Computed values

compound, space group, case, theory, calculated bandgap [eV], experiment
ZrTiSi4, P2/c, -, vdW-DF-C09, 0.0, -
B19 TiAu, -, "(110) surface plane, 6.1 Å film", PBEsol, 0.0, -
Bi2O2Se, I4/mmm, "(101) surface, 7.3 Å film", PBE, 1.8, -
BiSbTe3, No. 12, "2D sheet, 1 layer", HSE06@PBE, 1.2, -
InGaS3, R32, "(10-10) surface, 5.5 Å film", PBEsol, 1.9, bulk InGaS3 (P61): band gap = 2.73 eV (imaging spectroscopic ellipsometry)
TaNb3N4, P-6m2, "(11-20) surface, 4.4 Å film", PBE, 0.0, -
SbScSeTe2, No. 160, -, LDA, 0.0, -
InGa5P3As3, No. 6, -, HSE06@PBE, 1.6, -